{"formula": "monoclinic ZrO2", "sg": "P21/c", "case": "+1.2% uniaxial strain along [100]", "xc": "DFT (PBEsol)", "cell volume per atom [Å3/atom]": 11.7, "experimental value": "unstrained ZrO2 (P21/c): volume = 11.74 Å³/atom (diffraction)"}
{"formula": "SnSbBr", "sg": "P3m1", "xc": "r2SCAN+rVV10", "cell volume per atom [Å3/atom]": 32.2}
{"formula": "YGaO3", "sg": "C2/m", "xc": "MACE-MPA-0+D3(BJ) (machine-learned potential)", "cell volume per atom [Å3/atom]": 13.7}
{"formula": "ordered Sn0.125Ge0.125Si0.75", "sg": "P-42m", "case": "at 3 GPa", "xc": "SevenNet-0 (machine-learned potential)", "cell volume per atom [Å3/atom]": 21.3}
{"formula": "BaCdPF", "sg": "P4/nmm", "xc": "r2SCAN meta-GGA", "cell volume per atom [Å3/atom]": 22.5}
{"formula": "VMnAl2B2", "sg": "Amm2", "case": "+2% biaxial strain in the (001) plane", "xc": "DFT (PBEsol)", "cell volume per atom [Å3/atom]": 10.5}
{"formula": "WSSe", "sg": "P3m1", "xc": "SevenNet-l3i5+D3(BJ) (machine-learned potential)", "cell volume per atom [Å3/atom]": 18.6}
{"formula": "KLaSn2O6", "sg": "P4/mmm", "xc": "MACE-MPA-0 (machine-learned potential)", "cell volume per atom [Å3/atom]": 13.8}
{"formula": "CsAu", "sg": "Pm-3m", "case": "-2.25% uniaxial strain along [111]", "xc": "PET-OMAD-S (machine-learned potential)", "cell volume per atom [Å3/atom]": 35.5, "experimental value": "unstrained CsAu (Pm-3m): volume = 38.60 Å³/atom (293 K, diffraction)"}
{"formula": "In2CS", "sg": "R3m", "xc": "vdW-DF2", "cell volume per atom [Å3/atom]": 24.0}
{"formula": "K2NiF4-type Sr2ZrO4", "case": "-0.5% uniaxial strain along [110]", "xc": "DFT (PBEsol)", "cell volume per atom [Å3/atom]": 15.2}
{"formula": "MgCd2SnO4", "sg": "Amm2", "xc": "DFT (PBE)", "cell volume per atom [Å3/atom]": 15.6}
{"formula": "WSe2", "sg": "P4_2/mnm", "xc": "WC", "cell volume per atom [Å3/atom]": 21.0, "experimental value": "WSe2 (P63/mmc): volume = 20.26 Å³/atom (diffraction)"}
{"formula": "hexagonal La2O3", "case": "-2% biaxial strain in the (0001) plane", "xc": "PET-MAD-S 1.6+D3(BJ) (machine-learned potential)", "cell volume per atom [Å3/atom]": 15.8, "experimental value": "unstrained La2O3 (Ia-3): volume = 18.62 Å³/atom (diffraction)"}
{"formula": "AlBN2", "sg": "R3m", "xc": "DFT (PBEsol)", "cell volume per atom [Å3/atom]": 8.2}
{"formula": "Ge3SSe2", "sg": "P-3m1", "case": "at 3 GPa", "xc": "DFT-LDA", "cell volume per atom [Å3/atom]": 19.4}
{"formula": "Li3Fe3TeO8", "sg": "R-3m", "xc": "CHGNet 0.3.0 (machine-learned potential)", "cell volume per atom [Å3/atom]": 10.9}
{"formula": "stannite Cu2HgSiTe4", "sg": "I-42m", "case": "-3.6% biaxial strain in the (001) plane", "xc": "DFT (PBEsol)", "cell volume per atom [Å3/atom]": 26.6}
{"formula": "ordered Ge0.25Si0.75O2", "sg": "Pmmm", "case": "+1.6% biaxial strain in the (001) plane", "xc": "vdW-DF-cx", "cell volume per atom [Å3/atom]": 8.7}
{"formula": "ordered Si0.5Sn0.5", "sg": "P6_3mc", "xc": "GFN1-xTB (tight binding)", "cell volume per atom [Å3/atom]": 27.5}
{"formula": "TmMn3Cd2", "sg": "P6/mmm", "xc": "DFT (PBE)", "cell volume per atom [Å3/atom]": 18.9}
{"formula": "ordered Ge0.5Si4.5C", "sg": "Cm", "case": "+3% biaxial strain in the (010) plane", "xc": "r2SCAN meta-GGA", "cell volume per atom [Å3/atom]": 17.3}
{"formula": "YGa2", "sg": "P6/mmm", "xc": "DFT (PBE)", "cell volume per atom [Å3/atom]": 21.2, "experimental value": "volume = 21.05 Å³/atom (diffraction)"}
{"formula": "CrB-type MoB", "xc": "DFT-LDA", "cell volume per atom [Å3/atom]": 10.0, "experimental value": "MoB (I41/amd): volume = 10.23 Å³/atom (diffraction)"}
{"formula": "Hg3S2Se", "sg": "P-3m1", "xc": "MACE-MPA-0 (machine-learned potential)", "cell volume per atom [Å3/atom]": 22.8}
{"formula": "AlBPSb", "sg": "R3m", "xc": "PBEsol+D3(BJ)", "cell volume per atom [Å3/atom]": 19.1}
{"formula": "TiNiGe2", "sg": "Pmn21", "xc": "SevenNet-l3i5 (machine-learned potential)", "cell volume per atom [Å3/atom]": 14.7}
{"formula": "B2 TiRu", "case": "+3% uniaxial strain along [001]", "xc": "r2SCAN meta-GGA", "cell volume per atom [Å3/atom]": 14.7, "experimental value": "unstrained TiRu (Pm-3m): volume = 14.42 Å³/atom (diffraction)"}
{"formula": "Fe2S3", "sg": "R-3c", "case": "+0.8% biaxial strain in the (0001) plane", "xc": "DFT (PBE)", "cell volume per atom [Å3/atom]": 13.9}
{"formula": "ordered W0.25Mo0.75C", "sg": "P6_3/mmc", "case": "+1.2% biaxial strain in the (0001) plane", "xc": "PET-OMAD-S (machine-learned potential)", "cell volume per atom [Å3/atom]": 10.5}
{"formula": "Co6AgNi", "sg": "P-6m2", "xc": "PET-OMat-S (machine-learned potential)", "cell volume per atom [Å3/atom]": 11.7}
{"formula": "Li6GeWS8", "sg": "P-42m", "xc": "DFT (PBEsol)", "cell volume per atom [Å3/atom]": 26.6}